1. CaAl2Si6O16 (P1): DFT (r2SCAN) volume 14.1 Å³ per atom
2. SrNb$_2$O$_6$ (Pnma, No. 62): hybrid DFT (HSE06) volume 13.1 Å³ per atom [lab value: SrNb2O6 (P21/c): volume = 13.18 Å³/atom (diffraction)]
3. NdTb (P-6m2, No. 187): DFT (r2SCAN) volume 34.6 Å³ per atom
4. chalcopyrite CaGeN$_2$: HSE06+D3 volume 12.7 Å³ per atom